When ZrNbGa in P63/mmc, #194 is calculated with r²SCAN+rVV10, the heat of formation is -0.5 eV atom⁻¹.
When Ca13Hg2 in P-1, #2 is calculated with r²SCAN, the heat of formation is -0.1 eV atom⁻¹.
When Sc5Au4Tl in P4/mmm is calculated with r²SCAN, the heat of formation is -0.8 eV atom⁻¹.
We ran r²SCAN on Ti2Rh5Al in Pbam, #55 and found that its heat of formation is -0.9 eV atom⁻¹.
When PtSnS in P213 is calculated with r²SCAN, the heat of formation is -0.7 eV atom⁻¹.
We ran r²SCAN on La6Fe9Al4As in I4/mcm, #140 and found that its heat of formation is -0.3 eV atom⁻¹.
We ran r²SCAN on PuMnAl2 in Cmcm, #63 and found that its heat of formation is -0.4 eV atom⁻¹.
We ran HSE on SnW2O8 in P2/c and found that its heat of formation is -1.9 eV atom⁻¹.
We ran r²SCAN on Sc3Bi2Te in I4/mmm, #139 and found that its heat of formation is -1.0 eV atom⁻¹.
We ran r²SCAN+rVV10 on VSe2Br2 in P-1 and found that its heat of formation is -0.7 eV atom⁻¹.
We ran r²SCAN on MgZnSn in F-43m, #216 and found that its heat of formation is -0.1 eV atom⁻¹.
When CaC4N6 in Pnnm, #58 is calculated with r²SCAN+rVV10, the heat of formation is -0.1 eV atom⁻¹.
We ran r²SCAN+rVV10 on Ag2ZnSnS4 in I-4, #82 and found that its heat of formation is -0.5 eV atom⁻¹.
We ran r²SCAN on Ca7Ce8Re8AuH48 in R3m, #160 and found that its heat of formation is -0.6 eV atom⁻¹.
When Sc2SnTe in Cmcm is calculated with r²SCAN+rVV10, the heat of formation is -1.0 eV atom⁻¹.
When Bi3ScO6 in R-3 (no spin) is calculated with r²SCANh, the heat of formation is -1.8 eV atom⁻¹.
We ran r²SCAN on PdPt6Sb in Fm-3m, #225 and found that its heat of formation is -0.1 eV atom⁻¹.
We ran r²SCAN on Au2RhIn in P4mm, #99 and found that its heat of formation is -0.2 eV atom⁻¹.
When HfNb2Tc in Immm is calculated with r²SCAN, the heat of formation is -0.3 eV atom⁻¹.
When Fe2B7 in Pbam, #55 is calculated with r²SCAN, the heat of formation is -0.1 eV atom⁻¹.
We ran HSEsol on Cd12Zn3SnSe16 in I-43m, #217 and found that its heat of formation is -0.7 eV atom⁻¹.
We ran r²SCAN on BiWO4 in Cmcm, #63 and found that its heat of formation is -1.9 eV atom⁻¹.
When SrPb2Bi in P4/mmm is calculated with r²SCAN+rVV10, the heat of formation is -0.5 eV atom⁻¹.
We ran r²SCANh on Sc15In16SbO48 in R3, #146 and found that its heat of formation is -2.7 eV atom⁻¹.
When BaTe3 in P-421m, #113 is calculated with r²SCANh, the heat of formation is -1.1 eV atom⁻¹.
When Sm2MnRhO6 in P-1 is calculated with HSE, the heat of formation is -2.5 eV atom⁻¹.
When Pb7CrSn8Te16 in P1 is calculated with HSEsol, the heat of formation is -0.3 eV atom⁻¹.
When CdCo16Ge7O32 in Cm, #8 is calculated with HSE, the heat of formation is -1.6 eV atom⁻¹.
We ran r²SCAN on Nb9VO25 in I-4, #82 and found that its heat of formation is -2.9 eV atom⁻¹.
When Ir2Sn2Si in P63/mmc, #194 is calculated with r²SCAN, the heat of formation is -0.2 eV atom⁻¹.
We ran GGA-PBEsol on CsAlO2 in Fd-3m, #227 and found that its heat of formation is -2.6 eV atom⁻¹.
Experiment gives NbMn2 (P63/mmc) a formation enthalpy of -45.2 kJ/mol, or -0.156 eV per atom (at 298 K, by drop calorimetry). When C14 NbMn2 (nonmagnetic calculation) is calculated with r²SCAN, the heat of formation is 0.2 eV atom⁻¹.